First-principles data

| Compound | Space group | System | expt. | Theory | Remark | Result |
|---|---|---|---|---|---|---|
| WReO₆ | #123 | initial symmetry P4/mmm | - | DFT-PBEsol | - | lattice constant a 3.787 Å; lattice constant c 7.577 Å; density 7.122 g/cm³; mean distance to the nearest neighbour 1.886 Å; shortest distance from W to another atom 1.893 Å |
| GaBN₂ | #25 | - | - | PBE0@PBE | - | calculated band gap 4.45 eV |
| Ga3PAs2 | I-4m2 | - | - | DFT-PBEsol | - | mean electron effective mass 0.05 electron masses |
| PbSb2O6-type CaSb₂O₆ | - | +2.25% axial strain in the [11̄00] direction | unstrained CaSb2O6 (layered structure, P-31m): band gap 3.6 eV | GW (G₀W₀@PBE) | - | calculated band gap 4.74 eV |
| Ir₂Se₃ | #60 | under biaxial strain of +3% in the (001) plane, other dimensions fixed | - | DFT-PBEsol | - | mean distance to the nearest neighbour 2.492 Å; shortest distance from Ir to its first shell of neighbours 2.473 Å; longest distance from Ir to its first shell of neighbours 2.564 Å |
| Mg₄CdSe₅ | #160 | - | - | DFT-PBE | - | hole mass (harmonic mean over directions) 0.477 m_e |
| BiTaSe₄ | - | atomically thin sheet, uniaxially strained in-plane by +1%, normal to a shortest lattice vector | - | DFT-PBEsol | - | work function 5.64 eV |
| Al₃B₅N₈ | #156 | - | - | r2SCAN+SOC | - | density of states within about 0.4 eV of the Fermi level 0.156 states/eV per atom |
| hexagonal close-packed Os | - | - | - | DFT-PBEsol | - | density of states within about 0.2 eV of the Fermi level 0.585 states/eV per atom; mean Fermi velocity 8.046 10⁵ m/s; Drude plasma energy (mean over directions) 8.613 eV; Drude plasma energy (in the basal plane) 8.116 eV; Drude plasma energy (along c) 9.530 eV; resistivity times mean free path, ρλ (mean over directions) 5.484 10⁻¹⁶ Ω m² |
| SrNbO₂Se | #123 | - | - | DFT-r2SCAN | - | density of states within about 0.2 eV of the Fermi level 0.299 states/eV per atom |
| WS₂ | #194 | - | - | DFT (LDA) | - | lowest optical phonon at the zone centre (negative if imaginary) 28.52 cm⁻¹ |
| NaLi₂Te₃ | #189 | - | - | MACE-MPA-0 (machine-learned potential) | without LO-TO splitting | highest zone-center phonon frequency 237 cm⁻¹ |
| CaBi₂SnO₆ | #148 | under biaxial strain of +1.5% in the (0001) plane, other dimensions fixed | - | AM05 | - | calculated smallest direct gap 2.939 eV |
| SiGe | #51 | +3.6% axial strain in the [001] direction | - | GFN1-xTB (tight binding) | - | energy relative to the unstrained cell 7.287 meV/atom; uniaxial stress, positive in tension 2.872 GPa |
| TaSbO₅ | #107 | - | - | DFT-PBEsol | without LO-TO splitting | highest zone-center phonon frequency 1007 cm⁻¹ |
| Ba₃ZrTi₂O₉ | #164 | - | - | DFT-PBEsol | - | mean electron effective mass 0.60 electron masses |
| MgZn₄S₅ | #160 | under biaxial strain of +3% in the (0001) plane, other dimensions fixed | - | PBE+D3(BJ) | - | mean electron effective mass 0.17 electron masses |
| CoAg | #43 | - | - | EAM (force field) | - | volume 14.3 Å³ per atom |
| WGeO₄ | #52 | +1% isotropic strain within the (010) plane | - | mBJ | doubtful | hole mass (harmonic mean over directions) 3.958 m_e |
| GaAl₃O₆ | #146 | - | - | DFT-PBEsol | doubtful | hole mass (harmonic mean over directions) 1.742 m_e |
| CoFe₂O₄ | #216 | - | - | DFT-PBEsol | - | density of states within about 0.4 eV of the Fermi level 0.974 states/eV per atom; spin polarisation near the Fermi level -14.96 %; largest spin moment on one atom 3.377 μB |
| SnZnO2 | P4mm | at 1 GPa | - | HSE06@PBE | - | calculated smallest direct gap 1.605 eV |
| ZrTi₂VO₈ | #8 | - | - | PET-OMat-S+D3(BJ) (machine-learned potential) | - | lowest optical phonon at the zone centre (negative if imaginary) 84.25 cm⁻¹ |
| rock-salt YSe | Fm-3m | -3% biaxial strain in the (001) plane | unstrained YSe (Fm-3m): volume 23.19 Å³/atom (diffraction) | MACE-MPA-0 (machine-learned potential) | - | volume 22.8 Å³ per atom |